Computed values

1. MgInGa4Se8 [F-43m]: HSE12s volume 23.3 A^3/atom
2. Ge<sub>7</sub>S<sub>3</sub>Se<sub>4</sub> [R3m]: DFT-PBEsol volume 20.8 A^3/atom
3. Ba1 Ca1 Nb2 O6 [Fm-3m, no. 225], pressure: 7.5 GPa: r²SCAN+SOC volume 12.8 A^3/atom
4. GaNi<sub>4</sub>Hf [Cmmm]: optB88-vdW volume 13.3 A^3/atom
5. TaIrTiAl [F-43m]: OFR2 (remark: not the ground state) volume 15.5 A^3/atom
6. Al<sub>4</sub>N<sub>2</sub>PAs [I-42m]: DFT-r2SCAN volume 15.2 A^3/atom
7. rock-salt ZrN, -1.5% (111) biaxial strain: DFT-r2SCAN volume 11.9 A^3/atom [measured: unstrained ZrN (Fm-3m): volume 11.99 Å³/atom (diffraction)]
8. In<sub>2</sub>ZnMgF<sub>6</sub> [Fm-3m]: DFT-PBEsol volume 13.7 A^3/atom
9. Ga<sub>2</sub>Na<sub>2</sub>OSe<sub>3</sub> [C2], -0.5% [010] uniaxial strain: DFT-r2SCAN volume 22.3 A^3/atom
10. Na3TeF [Pm-3m], at 2 GPa: CHGNet 0.3.0 (machine-learned potential) volume 19.3 A^3/atom
11. Sc<sub>6</sub>Zn<sub>2</sub>O [Fm-3m]: MS0 volume 18.9 A^3/atom
12. HfGeS [P4/nmm]: DFT (LDA) volume 16.5 A^3/atom [measured: volume 17.25 Å³/atom (diffraction)]